Formula  Space group  Case  experimental value  Theory  Remark  Result
BiSb3Te6  -  2D sheet, isotropic in-plane strain of +3%  -  GLLB-SC  -  hole mass (harmonic mean over directions) 0.599 m_e
orthorhombic SnSi2O6  No. 21  pressure: 3 GPa  -  GGA-PBE  -  calculated band gap 3.44 eV
monoclinic RuVIr2Si8  No. 10  pressure: 2.5 GPa  -  optB88-vdW  -  volume 15.1 Å³ per atom
trigonal Mo4S7Se  No. 156  -1.5% (0001) biaxial strain, out-of-plane dimension fixed  -  PBE+D3(BJ)  -  calculated smallest direct gap 1.426 eV
tetragonal Cs2Pb2Cl3Br3  No. 99  pressure: 0.5 GPa  -  GGA-PBEsol  -  volume 37.5 Å³ per atom
trigonal MoHfP2  No. 164  -  -  GGA-PBE  -  density 8.676 g/cm³; mean distance to the nearest neighbour 2.522 Å; lattice constant a 3.317 Å; lattice constant c 6.758 Å; mean distance from the Hf site to its 6 nearest neighbours 2.621 Å
orthorhombic RbVO3  No. 57  -  -  r²SCAN  -  largest spin moment on one atom 0.000 μB
Ru3NiGeSi3  Pm  -  -  r²SCAN  doubtful: it includes the strain energy of another functional's geometry  energy of formation -0.48 eV per atom
tetragonal RbLaSn2O6  No. 123  (100) biaxial strain, ε = +1.5%  -  HSE06@PBE  -  calculated smallest direct gap 3.207 eV
Cu2PbSnS5  P3m1  at 0.5 GPa  -  LDA  -  volume 17.9 Å³ per atom
rhombohedral Cs4CdAsP  No. 160  -  -  PET-OMat-S+D3(BJ) (machine-learned potential)  -  energy of formation -0.36 eV per atom
double perovskite Sr2IrCoO6  No. 87  -  -  LDA  -  density of states within about 0.2 eV of the Fermi level 0.552 states/eV per atom; spin polarisation near the Fermi level -44.77 %; largest spin moment on one atom 2.703 μB
monoclinic MgZn7O8  No. 6  -1.6% uniaxial deformation along [010]  -  r2SCAN+D3(BJ)  -  mean electron mass 0.21 electron masses
monoclinic MnWO4  No. 13  NSP calculation  -  LDA (VWN)+U  doubtful: it includes the strain energy of another functional's geometry  energy relative to the ferromagnetic start 3127 meV per Mn atom
MgCd2S3  P63mc  -  -  PET-MAD-S 1.6 (machine-learned potential)  -  volume 24.5 Å³ per atom
AlCl3  C2/m  -0.5% uniaxial strain along [010]  -  r2SCAN+D3(BJ)  -  calculated smallest direct gap 5.868 eV
trigonal Sn2S3Se  No. 156  -  -  PBE+D3(BJ)  -  calculated smallest direct gap 1.234 eV
orthorhombic FeCoPdAu  No. 47  -  -  EAM (force field)  without LO-TO splitting  top optical phonon 229 cm⁻¹
trigonal Mo2SeTe3  No. 156  +1.5% (0001) biaxial strain, out-of-plane dimension fixed  -  rev-vdW-DF2  doubtful  energy relative to the unstrained cell 5.282 meV/atom
trigonal In3GaTeSe3  No. 156  -  -  HSE06@PBE  -  calculated band gap 0.59 eV
trigonal ZnHgS2  No. 156  cell parameters taken from CdHgS2  -  GGA-PBE  -  bulk modulus 30 GPa
GeZrO4  Cmmm  -  GeZrO4 (I41/a): volume 10.41 Å³/atom (diffraction)  rigid-ion Morse (force field)  -  volume 11.1 Å³ per atom
cubic Cd3MnO4  No. 221  -4.5% [001] uniaxial strain, lateral dimensions fixed  -  PET-OMat-S (machine-learned potential)  -  energy relative to the unstrained cell 18.99 meV/atom; uniaxial stress, positive in tension -11.20 GPa
monoclinic InGaSb2  No. 8  P1-type ordering  -  MACE-MPA-0 (machine-learned potential)  -  elastic Debye temperature 205.8 K
Cd2ZnS3  P3m1  -  -  PET-OMAD-S (machine-learned potential)  -  bulk modulus 64 GPa
orthorhombic IrPt  No. 65  -  -  MACE-MPA-0 (machine-learned potential)  -  volume 15.4 Å³ per atom
rhombohedral NiAsO3  No. 161  -  -  GGA-PBEsol  not the ground state  density of states within about 0.4 eV of the Fermi level 0.331 states/eV per atom; spin polarisation near the Fermi level -8.50 %; largest spin moment on one atom 1.451 μB
tetragonal TaTiRu2  No. 123  +1.5% shear deformation between [110] and [001]  -  GGA-PBE  -  mean Fermi velocity 3.285 10⁵ m/s; energy relative to the unstrained cell 0.972 meV/atom; shear stress 1.365 GPa
Tm7Co4InGe12  P4/m  -  -  GGA-PBE  -  energy of formation -0.66 eV per atom
CsZnNiF6  Imma  -  -  r²SCAN  -  calculated gap between filled and empty bands at the mesh's k-points, which can be wider than the band gap (0 if under 0.1 eV) 0.43 eV
orthorhombic Nb3VO8  No. 21  -  -  r²SCAN  -  net moment 0.06 μB per atom
Ti2TaVSi4  Pmmm  -0.75% uniaxial strain along [010]  -  r²SCAN  -  longest distance from Ta to its first shell of neighbours 2.903 Å; mean transverse strain 0.167 %